First-principles data

Compound & Symmetry & observed & Method & ⟨vF⟩ [10⁵ m/s] & Highest spin moment of any atom [Bohr magnetons] & Energy per atom referenced to the R-3m structure [meV atom⁻¹] \\
\hline
NiCl2 (nickel chloride) & Fm-3m, no. 225 & NiCl2 (R-3m): ordered moment 2.11 μB (for Ni) & rev-vdW-DF2 & 1.673 & 1.367 & 546.0 \\